Computed values

Task: estimate the PET-MAD-S 1.6+D3(BJ) (machine-learned potential) result for PoSbBr in P3m1.
Answer: volume per atom 33.1 A^3/atom

Q: What does EAM (force field) give for Ni6AgCu in P-1?
A: The volume per atom is 12.0 A^3/atom.

Task: estimate the SevenNet-l3i5 (machine-learned potential) result for Pu (plutonium) in Fddd.
Answer: volume per atom 17.6 A^3/atom
Experimentally, Pu (P21/m) has a volume of 20.04 Å³/atom (diffraction).

Task: estimate the DFT (r2SCAN) result for CoTi₂S₄ in C2/m.
Answer: volume per atom 15.5 A^3/atom

Q: What does hybrid DFT (HSE06) give for Ca₄N₂BrI in R3̄m?
A: The volume per atom is 21.6 A^3/atom.

Q: What does DFT (PBEsol) give for Nb₃W₆Ta₂Mo in Immm?
A: The volume per atom is 16.3 A^3/atom.

Task: estimate the PET-OMat-S (machine-learned potential) result for AgTl2CrCl6 in C2/m.
Answer: volume per atom 26.0 A^3/atom

Q: What does PET-OMAD-S (machine-learned potential) give for Y₂Cu₂Te in P6̄m2?
A: The volume per atom is 22.4 A^3/atom.